VASP (RPBE) run on +1.5% strained Rh/Co/Ru(0001) at 250 °C finished: d-band centre position Ed = -1.44 eV, minimum site-exchange energy with the second layer = 0.18 eV, adsorption energy per adsorbed CO = -1.53 eV, C-O stretch freq. (CO, top site) = 2028 1/cm
PBE run on NiAs-type PtSn (11-20) finished: WF = 4.53 eV
PBE run on hexagonal Nb3S4 [No. 176] finished: calculated density = 4.95 g/cm³, E_hull (compound itself excluded from the hull) = -68 meV atom⁻¹, cohesive energy (E_coh) = 5.90 eV/atom, DOS at EF = 0.54 per eV per atom
r2SCAN+rVV10 run on LaPdSb [P63mc] finished: magnetic moment = 0.00 Bohr magnetons per atom
r2SCAN+rVV10 run on tetragonal LuSbTe [No. 129] finished: magnetic moment = 0.00 Bohr magnetons per atom
r2SCAN+rVV10 run on orthorhombic LaBN2 (130) [No. 36] finished: surface energy per unit area = 1.45 J/m^2
HSE06 run on threefold-coordinated oxygen vacancy adjacent to Sn in HfO2 at Δμ(O) = −3 eV finished: adiabatic detrapping energy of the first captured electron = 2.30 eV, relaxation energy of the first added electron = 1.68 eV, vertical excitation energy of the first trapped electron to the conduction band edge = 3.98 eV, binding energy Eb = 0.417 eV
Our DFT code (r2SCAN) run on GaSb (dopant: Zn, doping density: 10^19.65/cm³, growth: 700 °C at anion share 0.73) finished: log₁₀(p/cm⁻³) = 19.65, acceptor binding energy = 0.0106 eV, chemical potential excess over saturation = -0.744 eV
r2SCAN+rVV10 run on monoclinic LiAgO2 [No. 12] finished: magnetic moment = 0.00 Bohr magnetons per atom
r2SCAN+rVV10 run on rhombohedral Cu2Hg3Cl8 [No. 166] finished: heat of formation = -0.76 eV/atom
the study of a defect (r2SCAN, against HSE06's band edges) run on orthorhombic NaGe3P3 [No. 26], H at an interstitial site finished: defect formation energy E_f (EF at midgap, most favorable chemical potentials) = 1.33 eV
r²SCAN run on hexagonal Pd2As [No. 189] finished: heat of formation = -0.36 eV/atom
r²SCAN run on cubic NaWO3 [No. 221] finished: magnetic moment = 0.00 Bohr magnetons per atom
PBE run on orthorhombic KTh4Si5 [No. 63] finished: calculated density = 7.20 g/cm³, E_hull (compound itself excluded from the hull) = 73 meV atom⁻¹, cohesive energy (E_coh) = 5.41 eV/atom, DOS at EF = 0.70 per eV per atom
r2SCAN+rVV10 run on ScPS4 [P-1], (010) surface finished: surface energy per unit area = 0.18 J/m^2
a learned potential, on slabs that it relaxed and DFT didn't run on δ-AuSn [P63/mmc] finished: area-weighted surface energy of the Wulff shape (MLIP-relaxed slabs, no DFT relaxation) = 0.96 J/m^2, fractional contribution of the dominant facet family to the Wulff surface area, using MLFF-relaxed rather than DFT-relaxed slabs = 21 %, flatness of the equilibrium crystal shape from slabs relaxed with a machine-learning potential rather than DFT = 1, elongation of the Wulff construction from slabs optimized with a machine learning interatomic potential but not with DFT = 1.11, sphericity of the equilibrium crystal shape from slabs relaxed with a machine-learning potential rather than DFT = 0.97
r²SCAN run on tetragonal PrCuGa3 [No. 107], H at an interstitial site (remark: 4f moments left out) finished: H binding energy (one added atom) = -0.44 eV, lattice volume expansion due to a single hydrogen interstitial = 3.5 Å3, total magnetic moment of the cell with one extra H atom relative to the pristine cell = 0.00 Bohr magnetons
r2SCAN+rVV10 run on tetragonal SrN2 (strontium diazenide) [No. 139], (110)-oriented surface finished: surface energy per unit area = 0.59 J/m^2
PBE run on fluorite-type nickel disilicide (111), without spin polarization finished: WF = 4.59 eV [experiment: NiSi2 (Fm-3m): work function = 5.03 eV]
HSE06 run on orthorhombic Ca3AlP3 [No. 62] finished: theoretical Eg = 1.56 eV
r²SCAN run on rhombohedral NiBe4Al [No. 166] finished: heat of formation = -0.26 eV/atom
r²SCAN run on cubic Ba2IrTaO6 (111) [No. 225] finished: surface energy per unit area = 1.48 J/m^2
Our DFT code (r2SCAN) run on GaSb incorporating 40% AlSb and 10^18 magnesium atoms per cm³, grown at 520 °C with anion share 0.5 under a hydrogen pressure of 10^−3 bar and subsequently heat-treated at 350 °C finished: log₁₀(p/cm⁻³) = 17.95, acceptor binding energy = 0.0183 eV, chemical potential excess over saturation = -0.409 eV
r²SCAN run on orthorhombic SrRhGe (101) [No. 62] finished: WF = 2.12 eV
r2SCAN ΔSCF with a full core hole run on NC–Si–CH2–Si(O)(O)–F surface dimer under −0.2% strain finished: ΔBE(O 1s) = -0.62 eV, Si(2p) core-electron binding energy shift at the right atom = 2.93 eV
r²SCAN run on trigonal Ag2PtF6 [No. 147] finished: theoretical Eg = 2.20 eV
r2SCAN+U run on BaCrO4 [Pnma] finished: volume per atom = 15.4 Å³ per atom [experiment: volume = 15.38 Å³/atom (diffraction)]
r²SCAN run on Ni3GaBi2 [R-3m] finished: bulk modulus K = 110 GPa
r2SCAN+rVV10 run on trigonal PbCu2SiS4 [No. 152] finished: highest hole effective mass in any crystal direction = 5.38 m_e, separation ΔE between the top valence band and the next lower band at the hole band edge = 0.22 eV, closest approach in energy of the next band to the lowest conduction band in the vicinity of the CBM = 0.00 eV, minimum splitting between the top two valence bands near the VBM = 0.00 eV, magnitude of the exchange splitting of the conduction band edge = 0.00 eV, depth of the highest opposite-spin valence state below the valence band maximum = 0.00 eV
RPBE run on tetragonal TbZrNi2Sb2 (001) [No. 115] finished: DFT-RPBE adsorption energy E_ads of C = 2.80 eV
VASP (PBEsol, Makov-Payne) run on threefold vacancy in HfO2, 4 nm on 1 nm of SiO2 with a dipole of +0.4 V finished: binding energy Eb = 0.000 eV, log₁₀ of the Vth drift in mV = 1.69, base-10 logarithm of the gate leakage current density in A·cm⁻² = -2.78, base-10 logarithm of the telegraph noise in µV = 3.28
a learned potential, on a structure that the potential relaxed and DFT didn't run on tetragonal LiOsAl [No. 129] finished: V_MLIP (MLIP-relaxed geometry, not DFT-relaxed) = 14.64 Å³ per atom, energy of formation ΔEf from a machine-learned interatomic potential at the geometry optimized with that potential rather than DFT = -0.173 eV/atom, ΔE_MLIP vs. competing phases (MLIP-relaxed, not DFT-relaxed) = 118 meV atom⁻¹